Computed values

According to HSEsol, 3R-niobium diselenide has a calculated band-gap energy of 0.00 eV. When NbSe2 (P63/mmc) is measured, the band gap is 0 eV (a metal, no gap).
According to HSE12, Mg3Zn3S4Se2 (P4mm) (in the Mg3Cd3S4Se2 lattice) has a calculated lowest direct bandgap of 1.971 eV.
According to r2SCAN, CsRbAuI (F-43m) has a mean atomic volume of 42.3 Å^3/atom.
According to BEEF-vdW, Ba2Au3 (R-3m) has a mean atomic volume of 34.0 Å^3/atom.
According to HSE06+D3(BJ), LiHgBr3 (C2/m) (biaxially strained by +0.5% in the (001) plane) has a lowest Γ-point phonon frequency excluding acoustic modes (imaginary reported as negative) of 16.28 cm^-1.
According to PET-OMAD-S (machine-learned potential), SrCaAuSb (F-43m) has a ΔEf of -0.90 eV per atom.
At the AM05 level, Cu5In (P-62m) shows a ΔEf of 0.03 eV per atom.
At the LDA level, LaBiAl2O6 (I4mm) (remark: doubtful: it includes the strain energy of another functional's geometry) shows a BiAlO3–LaAlO3 mixing energy (P4mm endmembers as reference) of 2.715 meV atom⁻¹.
At the PBEsol level, Fe2As2O7 (C2/m) shows a mean atomic volume of 11.9 Å^3/atom.
At the r2SCAN level, Cu3ScAl2O6 (C2/m) shows a ΔEf of -2.40 eV per atom.
According to r2SCAN+D4, CsBeCl3 (C2/m) has a CBM effective mass of 0.42 m₀.
According to PBEsol, Heusler TaCo2Al (uniaxially strained by -1.5% along [110]) has an average DOS within approximately ±0.2 eV of the Fermi level of 0.462 states/eV per atom, an avg. Fermi velocity vF of 2.835 10⁵ m/s, a spin polarization near EF of 13.16 %, a maximum site-projected spin moment of 0.982 Bohr magnetons, an elastic strain energy of 2.723 meV atom⁻¹ and an axial stress under uniaxial loading (tensile positive) of -4.317 GPa. In experiments on unstrained TaCo2Al (Fm-3m), the ordered moment is 0.75 μB (for Co).